First-principles data

* Sr4Zn2Ga (R-3m): r2SCAN meta-GGA volume 33.7 Å³/atom
* Po4UY (Imm2): r2SCAN+rVV10 volume 33.4 Å³/atom
* Sb3Se8ThTl3 (R-3m): r2SCAN+rVV10 volume 30.2 Å³/atom
* C18H18N8Pd (P-1): r2SCAN+rVV10 volume 9.1 Å³/atom; vs lab value: volume 9.71 Å³/atom (293 K, diffraction)
* Ce2CrNa2S6 (C2/m): r2SCAN meta-GGA volume 24.1 Å³/atom
* Al8Ir2Si (C2/m): r2SCAN meta-GGA volume 15.3 Å³/atom
* PuGa2 (P6/mmm): r2SCAN meta-GGA volume 22.0 Å³/atom
* AtBi2Cs5 (I4/mcm): r2SCAN+rVV10 volume 52.6 Å³/atom